formula  symmetry  case  functional  remark  result  measured
rhombohedral Hf2ZrN2  R3m  -  SevenNet-0 (machine-learned potential)  -  cell volume per atom 14.2 Å³/atom  -
cubic Sc3AlSi  Pm-3m  -  r2SCAN  -  bulk elastic modulus 64 GPa  -
orthorhombic tungsten diphosphide  -  -0.5% biaxial strain in the (100) plane  PBE  -  longest center-to-vertex distance in the P coordination polyhedron 2.162 Å; lattice strain perpendicular to the (100) planes 0.321 %  -
rhombohedral PbBi2TiO6  R3  -1% biaxial strain in the (0001) plane  LDA+U  -  orientationally averaged effective hole mass (harmonic average) 1.022 m_0; elastic strain energy 1.790 meV per atom; average of the two in-plane principal stresses (tension taken as positive) -1.902 GPa  -
hexagonal VNbSe4  P-6m2  -  rev-vdW-DF2  -  cell volume per atom 20.5 Å³/atom  -
hexagonal manganese(II) sulfide  P6_3/mmc  at 2 GPa  PBEsol  -  lattice parameter a 3.163 Å; c 5.690 Å; volumetric mass density 5.860 g/cm^3; average nearest-neighbor distance 2.315 Å; shortest Mn–X distance (X any atom) 2.315 Å  MnS (α, Fm-3m) at ambient pressure: density 3.99 g/cm³ (pycnometry)
InSbS3  -  two-dimensional structure  PBEsol  -  formation enthalpy -0.42 eV atom⁻¹  -
rock-salt niobium monocarbide  -  on the lattice of NbN  LDA  -  average DOS within approximately ±0.2 eV of the Fermi level 0.346 states/eV per atom  -
tetragonal Sn2BiNbO6  P4/mmm  -  WC  doubtful: it includes the strain energy of another functional's geometry  formation enthalpy -1.37 eV atom⁻¹  -
Sn5SiGe6  P3m1  -3% biaxial strain in the (11-20) plane  SevenNet-0+D3(BJ) (machine-learned potential)  -  elastic strain energy 8.631 meV per atom; average of the two in-plane principal stresses (tension taken as positive) -1.579 GPa  -
hexagonal ordered W0.5Mo0.5Se2  P-6m2  -  PBE0  -  computed minimum direct energy gap 2.575 eV  W0.5Mo0.5Se2 (alloy, P63/mmc): smallest direct gap 1.6 eV (80 K, reflectance)
ZrMn6Al3As3  P-6m2  -  PET-OMat-S (machine-learned potential)  -  cell volume per atom 14.2 Å³/atom  -